Computed values

Within PBEsol+U, Bi2O8TiW [C2] is found to have a calculated bandgap of 2.05 eV.

Within PW91, Al2BiO6Ti [R32] is found to have a density of states within about 0.2 eV of the Fermi energy of 0.312 states/eV per atom, a near-E_F spin polarization of 99.96 % and a maximum local spin moment of 0.832 Bohr magnetons.

AuCu3 [P-6m2] was studied in WC, where its density of states within about 0.2 eV of the Fermi energy equals 0.308 states/eV per atom and its average electron speed at the Fermi level equals 10.57 10⁵ m/s.

Within r²SCAN, Co6Ge3Si3Zr [P-6m2] (remark: doubtful: the average over energy may be far from the value at the Fermi level itself, and can even change the other way) is found to have a density of states within about 0.4 eV of the Fermi energy of 0.559 states/eV per atom.

MoP [P63/mmc] (-1.5% [1-100] uniaxial strain) was studied in PET-OMAD-S (machine-learned potential), where its V/N equals 14.0 Å³/atom. In the lab, unstrained MoP (P-6m2) shows a volume of 14.35 Å³/atom (diffraction).

Within GGA-PBEsol, ordered Si0.5Ge0.5O2 [I41md] (+2% [001] uniaxial strain) is found to have a unit-cell edge length a of 6.059 Å, a length of lattice vector c of 5.679 Å, a density of 5.248 g/cm^3, an avg. NN distance r_NN of 1.802 Å, a shortest bond length from Ge to its first coordination sphere of 1.868 Å and a longest Ge–X distance (X = first-shell neighbor) of 1.899 Å.

Within r²SCAN, ordered Ge0.25Sn0.75O [P4mm] (remark: doubtful: it includes the strain energy of another functional's geometry) is found to have a heat of formation of -1.26 eV/atom.

SC16 AsGa (at 1.5 gigapascals) was studied in PET-OMAD-S (machine-learned potential), where its V/N equals 20.4 Å³/atom. In the lab, AsGa (F-43m) at ambient pressure shows a volume of 22.59 Å³/atom (diffraction).